Simulation summary

crystal; space group; case; method; result; experiment
SnPt3S4Se4; P3m1, no. 156; at 1 GPa; r2SCAN+D3(BJ); "a 3.660 Å; lattice parameter c 21.08 Å; density 7.796 g/cc; average nearest-neighbor distance 2.492 Å"; -
MnFeNi6; P4/mmm, no. 123; -; PBEsol; "a 3.496 Å; lattice parameter c 14.03 Å; density 8.966 g/cc; average nearest-neighbor distance 2.461 Å; shortest center-to-vertex distance in the Ni coordination polyhedron 2.449 Å; largest Ni–ligand distance in the first coordination shell 2.503 Å"; -
sulphur trioxide; P21/c, no. 14; -; r2SCAN+D3(BJ); "a 6.034 Å; b 4.036 Å; lattice parameter c 8.819 Å; density 2.631 g/cc; average nearest-neighbor distance 1.458 Å; conventional-cell β 109.8 °"; a = 6.2, b = 4.06, c = 9.31 Å (X-ray diffraction, on the paper's own axes), density 2.42 g/cm³ (asbestos-like form)
keatite (silica); -; -1.5% uniaxial strain along [110]; PBEsol; "a 7.493 Å; lattice parameter c 9.239 Å; density 2.308 g/cc; average nearest-neighbor distance 1.615 Å; shortest center-to-vertex distance in the O coordination polyhedron 1.609 Å; largest O–ligand distance in the first coordination shell 1.624 Å"; "unstrained SiO2 (amorphous, fused quartz): density 2200 kg/m³ (298 K); unstrained SiO2 (keatite, tetragonal, P41212): a = 7.456, c = 8.604 Å"
SrCuSn; P63/mmc; -; r²SCAN; "a 4.428 Å; lattice parameter c 9.626 Å; density 5.482 g/cc; average nearest-neighbor distance 2.875 Å"; -
In2Ga2Te3S3; Cm; -; r2SCAN+D3(BJ); "a 20.53 Å; b 3.975 Å; lattice parameter c 6.674 Å; density 5.216 g/cc; average nearest-neighbor distance 2.487 Å; conventional-cell β 97.49 °"; -
carbon tetrachloride; Fdd2, no. 43; -; r2SCAN+D3(BJ); "a 10.54 Å; b 18.70 Å; lattice parameter c 5.298 Å; density 1.958 g/cc; average nearest-neighbor distance 1.768 Å"; -
Ca2AuO2Cl; R-3m, no. 166; -2% biaxial strain in the (0001) plane; HSE06; "a 3.688 Å; lattice parameter c 28.33 Å; density 5.144 g/cc; average nearest-neighbor distance 2.242 Å; shortest center-to-vertex distance in the Ca coordination polyhedron 2.219 Å; largest Ca–ligand distance in the first coordination shell 2.219 Å"; -